{"compound": "SrCoO6Br", "space_group": "P312", "system": "+0.5% uniaxial strain along [0001]", "method": "DFT (PBEsol)", "V/N [Å³ per atom]": 12.5}
{"compound": "MgRuAgSi", "space_group": "F-43m", "method": "AM05", "V/N [Å³ per atom]": 14.3}
{"compound": "Rh2FeGa", "space_group": "P4/mmm", "method": "r2SCAN meta-GGA", "V/N [Å³ per atom]": 13.4}
{"compound": "pyrite-type silicon diphosphide", "space_group": "Pa-3", "method": "rev-vdW-DF2", "V/N [Å³ per atom]": 15.9, "experimental value": "volume = 15.36 Å³/atom (diffraction)"}
{"compound": "In5NP3As", "space_group": "Imm2", "system": "-2% uniaxial strain along [100]", "method": "r2SCAN+D3(BJ)", "V/N [Å³ per atom]": 23.3}
{"compound": "Zr3NiIn2", "space_group": "P-3m1", "method": "PET-OMat-S (machine-learned potential)", "V/N [Å³ per atom]": 20.5}
{"compound": "beta-Sn", "space_group": "I41/amd", "system": "-1.2% biaxial strain in the (100) plane", "method": "DFT (PBEsol)", "V/N [Å³ per atom]": 26.6, "experimental value": "unstrained Sn (I41/amd): volume = 27.05 Å³/atom (diffraction)"}
{"compound": "Rb2AuCl", "space_group": "Cmcm", "system": "+1.2% uniaxial strain along [010]", "method": "PET-OMAD-S (machine-learned potential)", "V/N [Å³ per atom]": 35.8}
{"compound": "ordered Pb2Ge1.5Si1.5", "space_group": "Imm2", "method": "MACE-MPA-0 (machine-learned potential)", "V/N [Å³ per atom]": 29.1}
{"compound": "GaP", "space_group": "I4mm", "method": "SCAN", "V/N [Å³ per atom]": 17.9, "experimental value": "GaP (F-43m): volume = 20.24 Å³/atom (diffraction)"}
{"compound": "Ag2H6P2IBr", "space_group": "Pm", "method": "DFT (PBEsol)", "V/N [Å³ per atom]": 17.3}
{"compound": "InAl2S3", "space_group": "C2/m", "method": "r2SCAN+rVV10", "V/N [Å³ per atom]": 23.6}
{"compound": "NiCu4", "space_group": "I4/m", "system": "-2.4% biaxial strain in the (001) plane", "method": "PET-OMAD-S (machine-learned potential)", "V/N [Å³ per atom]": 10.9}
{"compound": "antiperovskite Sr3PbO", "space_group": "Pm-3m", "method": "TM", "V/N [Å³ per atom]": 27.4, "experimental value": "volume = 27.32 Å³/atom (diffraction)"}
{"compound": "Rh2CuPb", "space_group": "Fm-3m", "method": "r2SCAN meta-GGA", "V/N [Å³ per atom]": 15.3}
{"compound": "ordered Sn0.125Si0.875", "space_group": "P3m1", "system": "-1.6% uniaxial strain along [1-100]", "method": "CHGNet 0.3.0 (machine-learned potential)", "V/N [Å³ per atom]": 22.0}
{"compound": "Fe2Ni3", "space_group": "I4/mmm", "method": "EAM (force field)", "V/N [Å³ per atom]": 11.2}
{"compound": "Ag2HgSnS2TeSe", "space_group": "Cm", "method": "r2SCAN+D3(BJ)", "V/N [Å³ per atom]": 27.1}
{"compound": "PdAl2", "space_group": "Fm-3m", "system": "+1.2% biaxial strain in the (001) plane", "method": "PET-MAD-S 1.6 (machine-learned potential)", "V/N [Å³ per atom]": 17.4}
{"compound": "PtSbTe", "space_group": "Pmn2_1", "method": "HISS", "V/N [Å³ per atom]": 24.5}
{"compound": "CuC2As3", "space_group": "Cmcm", "method": "rVV10", "V/N [Å³ per atom]": 16.8}
{"compound": "NiRu3Co4", "space_group": "C222", "method": "r2SCAN+rVV10", "V/N [Å³ per atom]": 11.9}
{"compound": "β-Y2Si2O7", "space_group": "C2/m", "method": "DFT (PBEsol)", "V/N [Å³ per atom]": 12.9, "experimental value": "volume = 12.91 Å³/atom (100 K, diffraction)"}
{"compound": "MgPdZn2", "space_group": "P4/mmm", "method": "SevenNet-0 (machine-learned potential)", "V/N [Å³ per atom]": 15.4}